Calculated properties

r2SCAN meta-GGA run on CrCu4Pd15 in #123 finished: mean Bader atomic volume of chromium = 10.5 Å^3, mean Bader atomic volume of palladium = 15.3 Å^3, mean Bader atomic volume of copper = 11.2 Å^3
r2SCAN+rVV10 run on Sc2SnTe4 in #12 finished: second-order elastic constant C46 = -0.2 GPa
r2SCAN+U+rVV10 run on Br12HgMn5 in #12 finished: in-plane electron effective mass = 1.6 m_0, DOS effective mass m_d* of the conduction band = 2.6 m_0, effective density of states at the conduction band edge at 300 K = 1e+20 cm^-3, energy distance to the next-lowest conduction band with the same spin orientation = 1.43 eV, energy separation to the opposite-spin conduction band minimum = 0.14 eV, m_h* = 2.6 m_0
r2SCAN+U run on CuFeKO8P2 in #14 finished: mean atomic volume = 12.5 Å3/atom [measured: volume = 12.39 Å³/atom (293 K, diffraction)]
r2SCAN meta-GGA run on CuNi2Co3S8 in R3m finished: mean atomic volume = 14.8 Å3/atom
r2SCAN meta-GGA run on O6Re2Sc in #14 finished: mean Bader charge on scandium atoms = 2.14 e, mean Bader charge on rhenium atoms = 2.36 e, mean Bader charge on oxygen atoms = -1.14 e
r2SCAN meta-GGA run on Cu3Ti2Ta2O12 in C2/m finished: formation energy relative to the convex hull = 24 meV/atom, cohesive energy (E_coh) = 6.15 eV/atom, volumetric mass density = 6.79 g/cm³, formation energy per atom including spin-orbit coupling = -2.407 eV/atom
r2SCAN meta-GGA run on GeInIr in #62 finished: unsigned quadrupole coupling constant (QCC) of Ge = 19.2 MHz, highest ν_NQR(Ge) = 3.09 MHz